Cs2TiVCl6 in P-3m1, no. 164 by r2SCAN+U+rVV10 => calculated band gap 1.9 eV
BaHgAl in Pnma, no. 62 by DFT-LDA => density 7.78 g/cm³, states at Fermi level 0.67 per eV per atom
CsNaO in R-3m by rev-vdW-DF2 => calculated band gap of a free layer 0.68 eV
NaCa2Fe2O5 in P-1 by r2SCAN+U => density 4.16 g/cm³
CsInP2 in P-421m by hybrid DFT (HSE06) => calculated least direct gap 2.29 eV
MnFePt2Sb2 in P-4m2 by DFT (r2SCAN) => formation energy -0.4 eV/atom
K2Ba2W3O12 in P1, no. 1 by DFT (r2SCAN) => volume 21 Å³/atom
K3Fe2Cl9 in C2, no. 5 by r2SCAN+U => formation energy -1.6 eV/atom
zircon-type ErCrO4 by r2SCAN+U => capacity on filling it with Li 47 mAh/g, mean voltage of filling it with Li 2.47 V
Na2S2O6 in Fdd2, no. 43 by hybrid DFT (HSE06) => calculated band gap 6.8 eV
Mg2NiH4 in C2/m, no. 12 by hybrid DFT (HSE06) => calculated least direct gap 2.25 eV [observed: Mg2NiH4 (low-temperature monoclinic, C2/c): band gap = 1.68 eV (powder, resistivity and reflection)]
Cs3ZnCl5 in I4/mcm, no. 140 by hybrid DFT (HSE06) => calculated band gap 5.8 eV
K3TaSe5 in P63/m by r2SCAN+rVV10 => volume 27 Å³/atom
NbCoB2 in Pnma, no. 62 by r2SCAN+rVV10 => volume 9 Å³/atom [observed: volume = 9.72 Å³/atom (diffraction)]
KAgH2 in I-42d, no. 122 by hybrid DFT (HSE06) => calculated band gap 3.2 eV
BaTbCuO2(BO3) in P4bm, no. 100 by DFT (r2SCAN) => shear modulus 65 GPa, Young's modulus 165 GPa